Simulation summary

DFT-PBEsol run on AlB3P4 (Cm, #8) finished: bulk modulus = 133 GPa
DFT-PBEsol run on silver indium gallium selenide (Ag2InGaSe4) (I-4, #82) (remark: doubtful: the gap is so narrow that the bands may be crossed or inverted) finished: calculated smallest direct gap = 0.048 eV [experimental value: AgGa0.5In0.5Se2 (alloy, I-42d): band gap 1.4 eV (optical transmission edge)]